crystal  space group  system  experiment  method  result
Co4CuSe8  F-43m  uniaxial strain ∥ [001]: -1.2%  -  DFT (r2SCAN)  mass per unit volume 6.442 g/cm3; ⟨d_NN⟩ 2.339 Å; min. Cu–1NN distance 2.332 Å; largest Cu–ligand distance in the first coordination shell 2.332 Å; mean strain normal to the load axis 0.422 %
SbRuO3  Pm-3m  -  -  MACE-MPA-0 (machine-learned potential)  lowest q = 0 optical phonon frequency ν_opt (minus sign if imaginary) -253.6 1/cm
Li2Ba7Pb2P12O40  P-1  -  volume = 14.33 Å³/atom (296 K, diffraction)  DFT (PBEsol)  mean atomic volume 14.3 A^3/atom
Ge3S4Te2  C2/m  -  -  HSE06+D3(BJ)  D(E) averaged from about 0.2 eV below to about 0.2 eV above E_F 0.160 states/eV per atom